First-principles data

Calculations on Ca3SnS4 (P4/mmm) with DFT-HSE06 yield a theoretical lowest direct band-gap energy E_dir of 0.760 eV.
With DFT-PBEsol, we obtain for NiNbAl2 (P4/mmm, no. 123) (remark: without LO-TO splitting) a highest-frequency Γ mode without LO–TO splitting of 398 cm⁻¹.
With r²SCAN+D3(BJ)-ATM, we obtain for CdSiS3 (R-3, no. 148) (at the lattice parameters of ZnSiS3) a theoretical band gap of 1.57 eV.
Calculations on ordered Mg0.5Zn0.5Se0.5S0.5 (P1, no. 1) (biaxial ε∥ = +2.4%, (001) plane) with DFT-r2SCAN yield a volume of 22.8 Å^3/atom.
Calculations on CsAgAlF6 (C2) (on the lattice of RbAgAlF6) with DFT-r2SCAN yield a mean NN distance of 1.951 Å and a ⟨d⟩ from the Cs site to its 6 NNs of 2.842 Å.
Calculations on NbSbP2O10 (P4mm) (+1.6% biaxial strain in the (001) plane) with r²SCAN+D3(BJ)-ATM yield a lowest zone-centre optic mode frequency (negative when imaginary) of -38.97 cm⁻¹, an average high-frequency dielectric constant of 3.752 and a static refractive index n(0) averaged over directions of 1.937.
With AM05, we obtain for ceria (CeO2) (Fm-3m) a theoretical lowest direct band-gap energy E_dir of 2.024 eV. In experiments on it, the smallest direct gap is 3.37 eV (fluorite, powder, diffuse reflectance).
Calculations on YInSe2 (R-3m, no. 166) with PET-OMAD-S (machine-learned potential) (remark: without LO-TO splitting) yield a highest-frequency Γ mode without LO–TO splitting of 205 cm⁻¹.